DFT results

## Sr₃Li₂Mg₂P₄ (P3̄m1)
DFT (PBEsol) results
calculated band gap: 1.11 eV

## SrZn5 (P6/mmm)
hybrid DFT (HSE06) results
energy of formation: -0.14 eV per atom

## CrB-type YGe, uniaxially strained by -3.6% along [100]
hybrid DFT (HSE06) results
volume: 22.3 Å³ per atom

## beryllium (Be) (P6₃/mmc)
DFT (r2SCAN) results
volume: 7.9 Å³ per atom
experiment: volume 8.11 Å³/atom (diffraction)

## Sn₂GeSTe₂ (P3m1), under 4 GPa
DFT (r2SCAN) results
volume: 26.1 Å³ per atom

## Ca2InGaP2 (P4mm), at 3 GPa
hybrid DFT (HSE06) results
calculated band gap: 0.00 eV

## cuprous cyanide (CuCN) (P6mm)
PET-OMAD-S+D3(BJ) (machine-learned potential) results
remark: doubtful: it relaxed to a cell whose proportions differ from the given one's by over 8%
lowest optical phonon at the zone centre (negative if imaginary): 183.9 cm⁻¹

## SnSc₄Te₇ (P3̄m1)
r2SCAN+rVV10 results
energy of formation: -1.19 eV per atom

## B1 magnesium selenide
DFT-LDA results
mean electronic relative permittivity: 6.740
long-wavelength refractive index (mean over directions): 2.596
birefringence (extraordinary less ordinary index): 0.000
experiment: electronic permittivity 5.95 (rock-salt), refractive index 2.44 (rock salt, at 589 nm)

## Y₃PdAg₂ (P4/mmm)
DFT-LDA results
remark: doubtful: it includes the strain energy of another functional's geometry
energy of formation: -0.51 eV per atom

## Ga₃AlN₄ (P4̄3m), (001)-plane biaxial strain: +2.4%
MS-B86bl results
energy relative to the unstrained cell: 7.863 meV/atom
mean in-plane stress, positive in tension: 6.136 GPa

## TiCu₂Ge (P4/mmm)
DFT (PBEsol) results
bulk modulus: 148 GPa

## NbCo₃Si₄ (R3)
MACE-MPA-0 (machine-learned potential) results
lowest optical phonon at the zone centre (negative if imaginary): 144.0 cm⁻¹

## bismuth sulfide chloride (BiSCl) (P6₃mc)
PBEsol+D3(BJ) results
calculated band gap: 1.49 eV
experiment: BiSCl (Pnma): band gap 1.9 eV (powder)

## Hg₄Zn₂S₃Se₃ (P3m1)
DFT (r2SCAN) results
remark: without LO-TO splitting
top optical phonon: 315 cm⁻¹

## Ag3CoAl4 (P4/mmm)
DFT (PBEsol) results
density of states within about 0.2 eV of the Fermi level: 0.374 states/eV per atom
spin polarisation near the Fermi level: -12.87 %
largest spin moment on one atom: 0.547 μB

## Rb₂NaKH₄ (Cmmm)
DFT (PBEsol) results
remark: doubtful
hole mass (harmonic mean over directions): 0.943 m_e

## Ca2HgF6 (Immm)
DFT (PBEsol) results
energy of formation: -3.11 eV per atom

## MgLa₂TlN (P4/mmm)
AM05 results
density of states within about 0.2 eV of the Fermi level: 0.346 states/eV per atom

## InGa₅ScSb₇ (R3m)
PET-MAD-S 1.6 (machine-learned potential) results
energy of formation: -0.27 eV per atom

## chalcopyrite copper gallium ditelluride, uniaxially strained by -1.5% along [110]
MACE-MPA-0+D3(BJ) (machine-learned potential) results
volume: 27.0 Å³ per atom

## HgZn₃SeTe₃ (Pmm2), applied [100]–[010] shear of +1.12%
DFT (r2SCAN) results
remark: without LO-TO splitting
top optical phonon: 192 cm⁻¹

## scheelite zirconium orthogermanate
PET-OMAD-S (machine-learned potential) results
remark: without LO-TO splitting
top optical phonon: 760 cm⁻¹
experiment: highest zone-centre phonon 802 cm⁻¹ (powder, Raman spectroscopy)

## TaRuAgCu (Pmmm)
DFT (PBEsol) results
density of states within about 0.2 eV of the Fermi level: 0.737 states/eV per atom
mean Fermi velocity: 3.326 10⁵ m/s
shear modulus (Hill average): 58.85 GPa
Young's modulus (Hill average): 161.4 GPa
Drude plasma energy (mean over directions): 4.565 eV
resistivity times mean free path, ρλ (mean over directions): 10.38 10⁻¹⁶ Ω m²

## SrCoO6Br (P312), -1% uniaxial strain along [0001]
DFT (PBEsol) results
remark: doubtful
static permittivity: 13.2

## Be₂PbZnTe₄ (P3m1)
DFT (PBEsol) results
energy of formation: -0.22 eV per atom

## Zn₃Ge (Pm3̄m)
rev-vdW-DF2 results
calculated band gap: 0.00 eV

## Au₂SnSb (R3̄m), (112̄0)-plane biaxial strain: -1.5%
DFT (r2SCAN) results
remark: without LO-TO splitting
top optical phonon: 131 cm⁻¹

## Sc₂MoAl₃ (R3̄m)
DFT (r2SCAN) results
resistivity from phonons at 300 K (in the basal plane): 38.80 μΩ cm
resistivity from phonons at 300 K (along c): 41.80 μΩ cm
electron-phonon coupling constant λ: 0.438
electrons' mean free path at 300 K: 3.949 nm

## Cd₂Si₂PSbAs₂ (C2), uniaxially strained by -1% along [010]
DFT (r2SCAN) results
lowest optical phonon at the zone centre (negative if imaginary): 49.53 cm⁻¹

## RuRhP (F-43m)
DFT (PBEsol) results
elastic constant C44: 43.75 GPa
Drude plasma energy (mean over directions): 7.425 eV
resistivity times mean free path, ρλ (mean over directions): 5.556 10⁻¹⁶ Ω m²
Poisson's ratio (Hill average): 0.361
longitudinal speed of sound in a polycrystal: 6.252 km/s
transverse speed of sound in a polycrystal: 2.913 km/s

## SnSTe (C2/m)
DFT (r2SCAN) results
density of states within about 0.2 eV of the Fermi level: 0.160 states/eV per atom